{"formula": "triclinic SnGe7Si4", "sg": "P1", "case": "-1.6% biaxial strain in the (001) plane", "xc": "r²SCAN", "mean atomic volume [Å3/atom]": 22.1}
{"formula": "tetragonal BaCa4Zn", "sg": "P4/mmm", "xc": "SOGGA", "mean atomic volume [Å3/atom]": 37.0}
{"formula": "CaSr4", "sg": "R-3m", "xc": "HSE", "mean atomic volume [Å3/atom]": 54.9}
{"formula": "Pb7Sn3", "sg": "C2/m", "case": "-1% biaxial strain in the (001) plane", "xc": "r²SCAN", "mean atomic volume [Å3/atom]": 29.9}
{"formula": "Rb4ZnSb2", "sg": "R-3m", "xc": "GGA-PBEsol", "mean atomic volume [Å3/atom]": 46.1}
{"formula": "orthorhombic Mg2PAs3", "sg": "Cmc2_1", "xc": "GGA-PBEsol", "mean atomic volume [Å3/atom]": 24.2}
{"formula": "monoclinic Ti2TaMoNb2C6", "sg": "C2", "xc": "GGA-PBEsol", "remark": "doubtful: it relaxed to a cell whose proportions differ from the given one's by over 8%", "mean atomic volume [Å3/atom]": 10.5}
{"formula": "TiAuZnGa", "sg": "Pmmm", "xc": "MS-B86bl", "mean atomic volume [Å3/atom]": 15.6}
{"formula": "cubic perovskite barium metasilicate", "xc": "MACE-MPA-0 (machine-learned potential)", "mean atomic volume [Å3/atom]": 11.4}
{"formula": "orthorhombic TiRuAuPt", "sg": "Pmmm", "xc": "r²SCAN", "mean atomic volume [Å3/atom]": 15.1}
{"formula": "monoclinic Nb4VCrC2N4", "sg": "Cm", "xc": "optB86b-vdW", "mean atomic volume [Å3/atom]": 10.3}
{"formula": "monoclinic YSeO3F", "sg": "P2_1/m", "case": "+1.5% uniaxial strain along [100]", "xc": "r²SCAN", "mean atomic volume [Å3/atom]": 16.9}
{"formula": "AgIn2AsS2", "sg": "I-4m2", "xc": "GGA-PBEsol", "mean atomic volume [Å3/atom]": 25.3}
{"formula": "rhombohedral As2SSe2", "sg": "R-3m", "case": "-3% biaxial strain in the (0001) plane", "xc": "CHGNet 0.3.0+D3(BJ) (machine-learned potential)", "mean atomic volume [Å3/atom]": 21.3}
{"formula": "LiICl2", "sg": "P63/mmc", "xc": "GAM", "mean atomic volume [Å3/atom]": 28.9}
{"formula": "BiNbO4", "sg": "Cm", "xc": "GGA-PBEsol", "mean atomic volume [Å3/atom]": 15.2, "experiment": "BiNbO4 (P-1): volume = 13.55 Å³/atom (diffraction)"}
{"formula": "hexagonal Sc2PBi", "sg": "P6_3/mmc", "case": "+0.5% biaxial strain in the (11-20) plane", "xc": "DFT-LDA", "remark": "doubtful: it relaxed to a cell whose proportions differ from the given one's by over 8%", "mean atomic volume [Å3/atom]": 21.2}
{"formula": "orthorhombic Ge8SiC", "sg": "Imm2", "case": "-3.6% biaxial strain in the (001) plane", "xc": "r²SCAN", "mean atomic volume [Å3/atom]": 19.2}
{"formula": "rhombohedral boron monoselenide (BSe)", "sg": "R-3m", "case": "-2% biaxial strain in the (0001) plane", "xc": "r2SCAN+D3(BJ)", "mean atomic volume [Å3/atom]": 15.6}
{"formula": "CaCuO2", "sg": "P4/mmm", "xc": "MS-PBEl", "mean atomic volume [Å3/atom]": 12.1}
{"formula": "AgAlSnS4", "sg": "I-4", "xc": "DFT-LDA", "mean atomic volume [Å3/atom]": 22.3}
{"formula": "W3MoS3Se5", "sg": "P3m1", "case": "at 4.5 GPa", "xc": "r2SCAN+rVV10", "mean atomic volume [Å3/atom]": 18.3}
{"formula": "orthorhombic TaMoAuPt", "sg": "Pmmm", "xc": "PET-OMat-S (machine-learned potential)", "mean atomic volume [Å3/atom]": 16.4}
{"formula": "tetragonal HfTiMnAu", "sg": "P4mm", "xc": "HSE03", "mean atomic volume [Å3/atom]": 16.3}
{"formula": "monoclinic Cd3ZnSe3Te", "sg": "Cm", "xc": "r2SCAN0", "mean atomic volume [Å3/atom]": 28.4}
{"formula": "tetragonal Cd4PbS5", "sg": "I4/mmm", "xc": "HSE", "mean atomic volume [Å3/atom]": 21.6}
{"formula": "2H-tin disulfide", "sg": "P-3m1", "case": "-1% uniaxial strain along [1-100]", "xc": "optPBE-vdW", "mean atomic volume [Å3/atom]": 24.1}
{"formula": "Zn3Al", "sg": "I4/mmm", "xc": "DFT-LDA", "mean atomic volume [Å3/atom]": 14.3}
{"formula": "tetragonal MgIn8", "sg": "I4/mmm", "xc": "HSE12s", "mean atomic volume [Å3/atom]": 25.9}
{"formula": "monoclinic strontium hafnate (SrHfO3)", "sg": "C2/m", "xc": "SevenNet-0 (machine-learned potential)", "mean atomic volume [Å3/atom]": 15.4}
{"formula": "orthorhombic LiCa2Mg3Au6", "sg": "Cmmm", "xc": "GGA-PBEsol", "remark": "doubtful: it relaxed to a cell whose proportions differ from the given one's by over 8%", "mean atomic volume [Å3/atom]": 19.0}
{"formula": "monoclinic La3Y3InGa2Ge3", "sg": "C2", "case": "-1.5% biaxial strain in the (001) plane", "xc": "PET-OMat-S (machine-learned potential)", "mean atomic volume [Å3/atom]": 25.8}